Calculated properties

We ran PET-MAD-S 1.6 (machine-learned potential) on KIn<sub>3</sub>Sb<sub>2</sub>Te<sub>2</sub> in No. 115 and found that its average volume per atom is 40 Å³/atom. When NbO<sub>2</sub> in No. 61 is calculated with r2SCAN meta-GGA, the average volume per atom is 11 Å³/atom. In experiments on NbO2 (I41/a), the volume is 11.72 Å³/atom (diffraction).